cesium hexafluorouranate(V) (space group No. 148); optPBE-vdW; volume: 19.5 Å³/atom [observed: volume = 19.58 Å³/atom (diffraction)]
B2 Bi5 Ga2 In1 (space group No. 160), +3.6% biaxial strain in the (0001) plane; DFT-r2SCAN; volume: 30.2 Å³/atom
Al4 Cu1 Ni1 Rh2 (space group No. 38), at 10 GPa; r2SCAN+SOC; volume: 12.2 Å³/atom
Cd3 Se4 Sn1 (space group No. 47); DFT-PBEsol; volume: 23.2 Å³/atom
Al1 Rh6 Zr1 (space group No. 123), -1% biaxial strain in the (001) plane; DFT-r2SCAN; volume: 14.4 Å³/atom
cadmium cyanamide (space group No. 166), -1.6% biaxial strain in the (0001) plane; PET-OMat-S (machine-learned potential); volume: 13.4 Å³/atom [observed: unstrained CdCN2 (R-3m): volume = 13.10 Å³/atom (diffraction)]
Al3 N2 P1 (space group No. 36); DFT-PBEsol; volume: 13.0 Å³/atom
C13H11Br2N2Sb (space group Cm), +0.8% biaxial strain in the (001) plane; DFT-r2SCAN; volume: 13.2 Å³/atom [observed: unstrained C13H11Br2N2Sb (Cm): volume = 12.23 Å³/atom (120 K, diffraction)]
Zr6GaP2 (space group P-62m), -1.5% biaxial strain in the (0001) plane; PET-OMat-S (machine-learned potential); volume: 19.1 Å³/atom
Sc6 Zn7 (space group No. 166); DFT-PBEsol; volume: 17.6 Å³/atom
Ga3 Ir3 Nb1 Ta2 (space group No. 38), Amm2 order with 0% unlike pairs; PET-OMat-S (machine-learned potential); volume: 15.8 Å³/atom
O4 Te3 U4 (space group No. 139), +1.5% uniaxial strain along [001]; MACE-MPA-0 (machine-learned potential); volume: 20.3 Å³/atom
In1 Mg5 Pd1 (space group No. 123); vdW-DF-C09; volume: 21.2 Å³/atom
Au1 Ni6 Pt1 (space group No. 123), -1.5% biaxial strain in the (001) plane; DFT-PBEsol; volume: 11.7 Å³/atom
Bi1 Co1 Ti6 (space group No. 200), at 6 GPa; DFT-PBEsol; volume: 15.4 Å³/atom
silver thiogallate (space group No. 166); DFT-PBEsol; volume: 20.1 Å³/atom [observed: AgGaS2 (I-42d): volume = 21.30 Å³/atom (diffraction)]